NaCl-type NdN / r²SCAN / cell volume per atom 17.2 Å³/atom; vs measured: volume 16.90 Å³/atom (diffraction)